First-principles data

r2SCAN gives the indium lithium oxide InLiO [No. 123] (ε_biax = -1.6% in the (110) plane) a density of states within about 0.2 eV of the Fermi energy of 0.119 states/eV per atom.
SevenNet-0 (machine-learned potential) predicts that Ba2TiRuO6 [P4/mmm] has a C44 of 82.18 GPa, a Poisson's ratio (Voigt–Reuss–Hill average) of 0.285, a polycrystalline longitudinal elastic wave velocity vl of 6.176 km/s, a shear sound speed (polycrystalline) of 3.384 km/s and a Debye temperature ΘD from the average sound velocity of 474.8 K.
PBE predicts that TiWTe8 [P422] has a compression modulus of 32 GPa.
PBEsol gives MgGeAs2 [Pna21] a volume of 24.7 Å3/atom.
MACE-MPA-0 (machine-learned potential) gives the hafnium zirconium chromium nitride HfZrCrN3 [No. 156] a formation energy of -1.32 eV per atom.
r2SCAN predicts that Au [Fm-3m] has a density of states within about 0.2 eV of the Fermi energy of 0.272 states/eV per atom, a mean Fermi velocity ⟨vF⟩ of 14.16 10⁵ m/s, an isotropic shear modulus μ (Hill approximation) of 18.35 GPa, an isotropic Young's modulus in the Voigt–Reuss–Hill (VRH) scheme of 52.94 GPa, a C11 of 169.2 GPa and a C12 of 147.5 GPa. When it is measured, the shear modulus is 29 GPa, the Young's modulus is 74.5 GPa (polycrystal, cast), the C11 is 186 GPa (fcc) and the C12 is 157 GPa (fcc, single crystal, 298 K).
PBEsol gives the barium magnesium bismuth chloride BaMgBiCl [No. 129] a calculated density of 4.761 g cm⁻³, an average nearest-neighbour interatomic distance of 2.733 Å, an a of 5.654 Å, a lattice constant c of 8.862 Å and an average of the 4 shortest interatomic distances from the Bi site of 3.028 Å.
PBEsol predicts that HfSiC2 [No. 186] (remark: doubtful) has a lattice constant c of 10.71 Å.
rev-vdW-DF2 predicts that BeCl2 [Ibam] (on the lattice of BeBr2) (remark: without LO-TO splitting) has a maximum zone-center phonon frequency (no LO-TO splitting) of 639 cm-1.
PBE+U predicts that the strontium cobalt tantalum oxide Sr3CoTaO7 [No. 41] has a net magnetization of 0.00 μB per atom.
MACE-MPA-0 (machine-learned potential) predicts that sodium bismuthate(V) [No. 161] has a lowest optical-branch frequency at the BZ center (negative for an imaginary mode) of 112.5 cm-1.
r2SCAN+D3(BJ) gives ordered InTe0.25Se0.5S0.25 [No. 156] (remark: doubtful: it includes the strain energy of another functional's geometry) a formation energy of -0.61 eV per atom.
PBEsol predicts that the lithium zinc boride LiZnB2 [No. 187] (at 2 GPa) has a density of states within about 0.2 eV of the Fermi energy of 0.151 states/eV per atom and a mean Fermi velocity ⟨vF⟩ of 10.46 10⁵ m/s.
PET-OMAD-S (machine-learned potential) predicts that SiPSe3 [P21/c] has a compression modulus of 19 GPa.
PBE gives Sr2RuNbO6 [I4/m] (-1.5% biaxial strain in the (001) plane) a density of states within about 0.2 eV of the Fermi energy of 0.328 states/eV per atom, a spin polarisation in the vicinity of the Fermi level of -87.20 %, a maximum atom-resolved spin moment of 0.766 μ_B, an energy difference ΔE with respect to the unstrained lattice of 5.940 meV/atom and a direction-averaged in-plane stress σip (positive for tension) of -4.711 GPa.
PBEsol predicts that Li4TeSeO8 [No. 38] (ε_biax = -3% in the (001) plane) has a volume of 11.1 Å3/atom.
optB88-vdW gives the bismuth indium tantalum selenide BiInTa2Se8 [No. 3] (at 1 GPa) a volume of 25.8 Å3/atom.
PBEsol predicts that CaRu2ZrO6 [R32] has a net magnetization of 0.19 μB per atom.
PBEsol predicts that the yttrium indium gallium nitride YInGaN3 [No. 12] has an effective mass of electrons of 0.11 mₑ.
MACE-MPA-0 (machine-learned potential) gives Fe3Co2Mn intermetallic [No. 164] a compression modulus of 167 GPa.
PBEsol gives Cs2TaNbO6 [P4/mmm] (remark: doubtful) an effective mass of electrons of 0.40 mₑ.
GFN1-xTB (tight binding) predicts that zinc blende carborundum (ε_biax = -1.5% in the (110) plane) has a volume of 11.0 Å3/atom. Measurements on unstrained SiC (F-43m) find a volume of 10.35 Å³/atom (diffraction).
PBE predicts that ordered Sn0.25Ge0.25Si0.5O2 [No. 35] (ε_biax = -1% in the (001) plane) has a hole conductivity effective mass (directional harmonic mean) of 1.478 mₑ, an energy difference ΔE with respect to the unstrained lattice of 2.188 meV/atom and a direction-averaged in-plane stress σip (positive for tension) of -3.627 GPa.
PBE predicts that Li3AlAs2Mo2O14 [No. 2] (-1.2% axial strain in the [001] direction) has a volume of 11.5 Å3/atom. Experimentally, unstrained Li3AlAs2Mo2O14 (P-1) has a volume of 11.31 Å³/atom (298 K, diffraction).